CdI$_{2}$ (cadmium(II) iodide) (I$\bar{4}$2d), (112) surface plane by r2SCAN+rVV10 → surface energy 0.27 J/m²
Rb$_{2}$Cr$_{2}$O$_{7}$ (rubidium dichromate) (C2/c) by hybrid DFT (HSE06) → calculated band gap 4.32 eV
ScAlCO (P63mc) by r2SCAN+rVV10 → density 3.60 g/cm³, energy above competing phases -37 meV/atom, cohesive energy 6.59 eV/atom
In$_{2}$VO$_{5}$ (Pna2$_{1}$) by r2SCAN+U → volume 11.7 Å³ per atom [expt.: In2VO5 (Pnma): volume = 11.62 Å³/atom (diffraction)]
I-copper tungsten sulfide by r2SCAN+rVV10 → density 4.96 g/cm³, energy above competing phases 39 meV/atom, cohesive energy 4.66 eV/atom
NbMo$_{4}$ (C2/m) by DFT (r2SCAN) → density 9.86 g/cm³, energy above competing phases 14 meV/atom, cohesive energy 5.83 eV/atom, states at Fermi level 0.49 per eV per atom
Ba$_{2}$AgAl$_{7}$ (P$\bar{4}$m2) by DFT (r2SCAN) → shear modulus 32 GPa, Young's modulus 80 GPa
PdSe2O5 (C2/c) by r2SCAN+rVV10 → shear modulus 18 GPa, Young's modulus 45 GPa
(211) A15 Nb$_{3}$Pb surface (Pm$\bar{3}$n) by DFT (r2SCAN) → adsorption energy of whole CH4 in r2SCAN -0.28 eV
(010) Mn$_{4}$FeGe surface (Cmmm) by DFT (r2SCAN) → adsorption energy of H by r2SCAN -0.45 eV, adsorption energy of Cl by r2SCAN -2.02 eV, adsorption energy of H less that of Cl by r2SCAN 1.58 eV
Pt15AlSn4 (P4/mmm) by DFT (r2SCAN) → bulk modulus 226 GPa
WCoSi (Pnma) by DFT (r2SCAN) → shear modulus 134 GPa, Young's modulus 346 GPa